Calculated properties

L12 TiCo3 in Pm-3m, -1.5% biaxial strain in the (001) plane; MEAM (force field); volume: 11.5 Å³ per atom [measured: unstrained TiCo3 (Pm-3m): volume 11.80 Å³/atom (diffraction)]
rock-salt BaO in #225; DFT-HSE06; lattice constant a: 5.529 Å; density: 6.026 g/cm³; mean distance to the nearest neighbour: 2.764 Å; shortest distance from Ba to its first shell of neighbours: 2.764 Å; longest distance from Ba to its first shell of neighbours: 2.764 Å [measured: a = 5.53 Å (rock salt), density 5.992 g/cm³]
Ga2MgSe4 in #111; HISS; mean electron mass: 0.19 electron masses
Zn3Cd3Se2Te4 in #8; MACE-MPA-0 (machine-learned potential); shear modulus (Hill average): 16.46 GPa; Young's modulus (Hill average): 43.58 GPa; Poisson's ratio (Hill average): 0.323; longitudinal speed of sound in a polycrystal: 3.430 km/s; transverse speed of sound in a polycrystal: 1.753 km/s; elastic Debye temperature: 186.0 K
LiSe8 in C2/m; HSE06+D3(BJ); density of states within about 0.2 eV of the Fermi level: 0.212 states/eV per atom
In3Zr in #69; DFT-r2SCAN; lattice constant a: 6.012 Å; lattice constant b: 6.019 Å; lattice constant c: 9.896 Å; density: 8.082 g/cm³; mean distance to the nearest neighbour: 3.006 Å; mean distance from Zr to its 12 nearest neighbours: 3.178 Å
AlGaInN3 in #8, under biaxial strain of -0.8% in the (010) plane; DFT-r2SCAN; volume: 12.2 Å³ per atom
NbLaO4 in #88, (001) in-plane biaxial strain of +1.6%, no out-of-plane cell relaxation; WC; calculated band gap: 3.93 eV [measured: NbLaO4 (C2/c): optical gap 4.35 eV (from a fit that allows for excitons, at an unstated temperature, by diffuse reflectance, on a powder)]
TaNbVSi6 in P2; DFT-PBEsol; density of states within about 0.2 eV of the Fermi level: 0.431 states/eV per atom; shear modulus (Hill average): 149.2 GPa; Young's modulus (Hill average): 354.5 GPa; Poisson's ratio (Hill average): 0.188; longitudinal speed of sound in a polycrystal: 7.664 km/s; transverse speed of sound in a polycrystal: 4.752 km/s
In7Sn2 in P-31m; OFR2; density of states within about 0.4 eV of the Fermi level: 0.444 states/eV per atom
In2AgCuS4 in #82; B1WC (remark: doubtful: it includes the strain energy of another functional's geometry); energy of mixing from CuInS2 and AgInS2 in the I-42d structure: 5.476 meV/atom
CdHg4SeTe4 in R3m, +3% biaxial strain in the (11-20) plane; SOGGA11; energy relative to the unstrained cell: 6.061 meV/atom; mean in-plane stress, positive in tension: 0.548 GPa
K2NiF4-type CrSr2O4; PBEsol+SOC; net moment: 0.28 μB per atom
AlGa5Sb5As in #156; DFT-PBEsol; energy of formation: -0.14 eV per atom
Nb3ZrO6 in #148; DFT-PBEsol; mean electron mass: 2.16 electron masses
PbSrS2O8 in #164; DFT-r2SCAN (remark: doubtful); mean electron mass: 1.64 electron masses